Computed values

Crystal, Symmetry, Case, Method, Result, experiment
B2 lead selenide, -, under 4 GPa pressure, DFT (LDA), volume 23 Å³ per atom, "PbSe (Fm-3m) at ambient pressure: volume 28.45 Å³/atom (120 K, diffraction)"
Rh₂Pt₇, #69, in the unit cell of Co₂Pt₇, SCAN+rVV10, density of states within about 0.2 eV of the Fermi level 1.665 states/eV per atom, -
HfZr₂CrN₄, #5, -, hybrid DFT (HSE06), net magnetic moment 0.4 μB per atom, -
Pd₃PtCu₄, #229, -, DFT (r2SCAN), volume 13 Å³ per atom, -
Sr₃RuFe₂O₉, #164, +1% biaxial (112̄0) strain at constant perpendicular cell length, hybrid DFT (HSE06), theoretical band gap 0.0 eV, -
Ga₂Al₄N₃As₃, #156, uniaxially strained by +1.6% along [11̄00], r2SCAN+D3(BJ), density of states within about 0.4 eV of the Fermi level 0.073 states/eV per atom, -
NaCuFeTeSe, P3m1, -, PET-OMat-S (machine-learned potential), volume 22 Å³ per atom, -
Ag₇Cu, #123, +2% biaxial (110) strain at constant perpendicular cell length, GFN1-xTB (tight binding), "energy relative to the unstrained cell 9.989 meV/atom; mean in-plane stress, positive in tension 4.033 GPa", -